First-principles data

rhombohedral ordered Ge₀.₈Si₀.₂C in R3m by r²SCAN+rVV10 => formation energy 0.80 eV atom⁻¹
tetragonal NiAu₅Sb in P4/mmm by PET-OMat-S (machine-learned potential) => bulk modulus B0 105 GPa
rhombohedral BiCuRb₅Sb in R3m by r2SCAN meta-GGA => formation energy -0.43 eV atom⁻¹
Ru2Sn3Pb in Fmm2 by optB86b-vdW => electronic density of states near the Fermi level (within about 0.2 eV) 0.741 states/eV per atom
tetragonal Pt₄VGe₃ in I4/mmm, on the lattice of VRu4Ge3 by SCAN => net magnetization 0.27 μ_B/atom
tetragonal Zn₃FeLu₄ in P4/mmm by HSE06 hybrid DFT => electronic density of states near the Fermi level (within about 0.2 eV) 0.528 states/eV per atom
Fe2PtNiN in P4/mmm, at 5 GPa by DFT (PBEsol) => cell volume per atom 10.7 A^3/atom
hexagonal close-packed Ni, -1% biaxial strain in the (10-10) plane by MACE-MPA-0 (machine-learned potential) => total energy per atom referenced to zero strain 2.386 meV/atom, ⟨σ∥⟩ (tension positive) -3.551 GPa
monoclinic GaInPd₂ScLa in Cm by SevenNet-0 (machine-learned potential) => energy relative to the ordered P2/m structure -1.159 meV/atom
wolframite-type MoNiO₄ in P2/c, at 10 GPa by mTASK => maximum local spin moment 1.699 μ_B; vs measured: MoNiO4 (C2/m) at ambient pressure: ordered moment 1.45 μB (for Ni, 1.5 K, neutron powder diffraction)
MnPd3Ni12 in P4/mmm by DFT-LDA => electronic density of states near the Fermi level (within about 0.4 eV) 1.514 states/eV per atom, spin polarization near the Fermi level -43.96 %, maximum local spin moment 3.052 μ_B
beta-acetonitrile (C2H3N) in Cmc21 by HSE12 => electron effective mass m* 1.22 m_e
Ta2HfGe3C6 in P3m1 by r2SCAN meta-GGA => cell volume per atom 13.4 A^3/atom
monoclinic As₂SO₂ in C2 by PET-MAD-S 1.6+D3(BJ) (machine-learned potential) => cell volume per atom 19.3 A^3/atom
NbTe2 in P-6m2 by HISS => theoretical Eg 0.00 eV; vs measured: NbTe2 (C2/m): band gap 0 eV (a metal, no gap)
tetragonal Mn₄CrNb₅ in P4/mmm by DFT (PBEsol) => cell volume per atom 14.0 A^3/atom